Calculated properties

| Compound | Symmetry | Case | Method | Remark | Result | experiment |
|---|---|---|---|---|---|---|
| wurtzite AlSb | P63mc | - | r2SCAN+D4 | - | volume 29 Å³/atom | AlSb (F-43m): volume = 28.86 Å³/atom (diffraction) |
| HfSn3O8 | P-42m | at 2 GPa | DFT (PBEsol) | - | hole mass (harmonic mean over directions) 1.312 m_e | - |
| K2WCl6 | Fm-3m | - | revPBE | - | density of states within about 0.2 eV of the Fermi level 1.089 states/eV per atom | - |
| rutile GeO2 | P42/mnm | +1% uniaxial strain along [001] | DFT (PBEsol) | - | lattice constant a 4.408 Å; lattice constant c 2.912 Å; density 6.141 g/cm³; mean distance to the nearest neighbour 1.892 Å; shortest distance from Ge to its first shell of neighbours 1.892 Å; longest distance from Ge to its first shell of neighbours 1.909 Å | unstrained GeO2 (C4 (rutile) type, P42/mnm): a = 4.4, c = 2.87 Å; unstrained GeO2 (rutile structure, P42/mnm): density = 6.279 g/cm³ (298 K) |
| NaCl-type MgTe | - | ε_biax = +1% in the (001) plane | DFT (PBEsol) | - | energy relative to the unstrained cell 1.693 meV/atom; mean in-plane stress, positive in tension 1.050 GPa | - |
| MnNi3 | P4/mmm | uniaxial [001] strain of -0.8% | DFT (PBE) | - | largest spin moment on one atom 2.908 μB; energy relative to the unstrained cell 0.298 meV/atom; uniaxial stress, positive in tension -1.079 GPa | unstrained MnNi3 (Pm-3m): ordered moment = 3.5 μB (for Mn, roughly) |
| GeSi2 | C2/m | uniaxial [100] strain of +2.4% | TPSS | - | volume 22 Å³/atom | - |
| NaInI4 | P3m1 | - | PBE+D3(BJ) | - | formation energy -0.9 eV/atom | - |
| TaNbO5 | Cm | shear strain of +2.25% between the [100] and [010] directions | SevenNet-0 (machine-learned potential) | - | energy relative to the unstrained cell 0.480 meV/atom; shear stress 0.479 GPa | - |
| W2Ti2Si3Ge | Pmm2 | ε_biax = -1% in the (010) plane | SCAN | - | density of states within about 0.2 eV of the Fermi level 0.336 states/eV per atom | - |
| Fe4Co3Ni | P4/mmm | - | PET-OMat-S (machine-learned potential) | - | lowest optical phonon at the zone centre (negative if imaginary) 106.9 cm⁻¹ | - |
| Na2CaOF2 | P4/mmm | +1% biaxial strain in (001), no Poisson relaxation | DFT (PBEsol) | - | energy relative to the unstrained cell 0.722 meV/atom; mean in-plane stress, positive in tension 1.070 GPa | - |
| Mg2CdZn3Te6 | P3m1 | - | DFT (PBEsol) | - | mean electron effective mass 0.10 m_e | - |
| In2GaAl3N6 | P31m | +2.4% uniaxial strain along [0001] | MACE-MPA-0+D3(BJ) (machine-learned potential) | - | volume 12 Å³/atom | - |
| SiC | Imm2 | ε_biax = -4.5% in the (001) plane | Tersoff (force field) | doubtful: it relaxed to a cell whose proportions differ from the given one's by over 8% | volume 10 Å³/atom | unstrained SiC (R3m): volume = 10.35 Å³/atom (diffraction) |
| Cs4F2ICl | P4/mnc | - | r2SCAN meta-GGA | doubtful: it includes the strain energy of another functional's geometry | energy relative to the P4/m order 13.21 meV/atom | - |